{"compound": "tetragonal In3P2As", "space_group": "I-4m2", "method": "GGA-PBE", "shear modulus (Hill average) [GPa]": 29.53, "Young's modulus (Hill average) [GPa]": 75.50, "elastic constant C11 [GPa]": 102.6, "elastic constant C12 [GPa]": 24.03, "elastic constant C13 [GPa]": 43.70, "elastic constant C33 [GPa]": 82.62}
{"compound": "hexagonal TiTaSi2", "space_group": "P-6m2", "method": "PET-OMAD-S (machine-learned potential)", "shear modulus (Hill average) [GPa]": 72.48, "Young's modulus (Hill average) [GPa]": 189.2, "elastic constant C11 [GPa]": 203.7, "elastic constant C12 [GPa]": 152.4, "elastic constant C13 [GPa]": 94.13, "elastic constant C33 [GPa]": 385.9}
{"compound": "zinc blende gallium(III) nitride", "space_group": "F-43m", "method": "GFN1-xTB (tight binding)", "shear modulus (Hill average) [GPa]": 54.46, "Young's modulus (Hill average) [GPa]": 137.8, "elastic constant C11 [GPa]": 148.1, "elastic constant C12 [GPa]": 72.66, "elastic constant C44 [GPa]": 69.67, "Poisson's ratio (Hill average)": 0.265, "expt.": "C11 = 285 GPa (4.7 K, picosecond acoustics); GaN (F-43m): Young's modulus = 293 GPa (film, Berkovich nanoindentation), C12 = 149 GPa (film, 515 nm, 295 K, surface Brillouin scattering), C44 = 157.7 GPa (film, 515 nm, 295 K, surface Brillouin scattering); GaN (P63mc): shear modulus = 118 GPa, Poisson's ratio = 0.183 (298 K)"}
{"compound": "ZrSiC2", "space_group": "R3m", "method": "SevenNet-0 (machine-learned potential)", "remark": "doubtful: the cell is unstable against strain in DFT", "shear modulus (Hill average) [GPa]": 55.72, "Young's modulus (Hill average) [GPa]": 151.2, "elastic constant C11 [GPa]": 294.6, "elastic constant C12 [GPa]": 132.6, "elastic constant C13 [GPa]": 115.5, "elastic constant C33 [GPa]": 266.9}